DFT results

hybrid DFT (HSE06) predicts that B2 PdCu has an enthalpy of formation of -0.22 eV/atom. As measured, PdCu (Pm-3m) has a formation enthalpy of -25.3 kJ/mol.
r2SCAN+D3(BJ) gives YZr4O9 (P1) (pressure: 7.5 GPa) an average volume per atom of 11.7 Å³ per atom.
DFT (LDA) gives AlB2N2P (I-4m2) (pressure: 5 GPa) an average volume per atom of 8.9 Å³ per atom.
Tersoff (force field) predicts that ordered Si0.5Ge0.5 (P2_1) has an average volume per atom of 19.8 Å³ per atom.
DFT (r2SCAN) predicts that ordered In0.25Al0.75P0.5Sb0.5 (Cm) (+1% equibiaxial strain in (001)) has a min. optical phonon freq. at Γ (imag. as negative) of 57.51 cm⁻¹.
PBEsol+D3 predicts that ordered AlSi0.25Ge0.75P (Cm) (+1% equibiaxial strain in (001)) has a calculated minimum direct energy gap of 0.563 eV.
DFT (PBEsol) predicts that TiMo2B4 (Immm) has an enthalpy of formation of -0.79 eV/atom.
DFT (r2SCAN) gives NiIn (P6_3/mmc) an average volume per atom of 17.3 Å³ per atom.
DFT (r2SCAN) gives cubic CdSe (F-43m) (under uniaxial strain of -2.4% in the [111] direction) an average volume per atom of 28.6 Å³ per atom. Measurements on unstrained CdSe (P63mc) find a volume of 28.05 Å³/atom (diffraction).
DFT (LDA) gives H4GeNCl3 (R3) (pressure: 0.5 GPa) (remark: without LO-TO splitting) a highest Γ-point phonon frequency of 3240 cm⁻¹.
DFT (PBEsol) gives Sr2Li2HfSe5 (C2/m) (-1.5% equibiaxial strain in (001)) a min. optical phonon freq. at Γ (imag. as negative) of 41.68 cm⁻¹.
DFT (PBEsol) predicts that L12 CoPt3 (applied [110]–[001] shear of +1.2%) has a net magnetization of 0.71 Bohr magnetons per atom. Experimentally, unstrained Co0.25Pt0.75 (Pm-3m) has a saturation moment per atom of 0.61 μB.
DFT (PBEsol) gives PbCuAgGeS3Se (P1) a min. optical phonon freq. at Γ (imag. as negative) of 35.81 cm⁻¹, an ε_∞ (isotropic average) of 10.58 and a zero-frequency electronic refractive index (directional average) of 3.252.
vdW-DF3-opt1 predicts that ordered Cs1.5Rb0.5Te (P-4m2) (+0.75% equibiaxial strain in (001)) has a min. optical phonon freq. at Γ (imag. as negative) of 36.90 cm⁻¹.
PBEsol+U+SOC predicts that NdPdGa6 (P4/mmm) has an average DOS within approximately ±0.2 eV of the Fermi level of 0.289 states/eV per atom, a largest single-site spin moment (m_max) of 2.867 Bohr magnetons and a maximum absolute m_orb over all atomic sites of 2.879 Bohr magnetons.
hybrid DFT (HSE06) predicts that Ca6HfO8 (Fm-3m) has an enthalpy of formation of -3.15 eV/atom.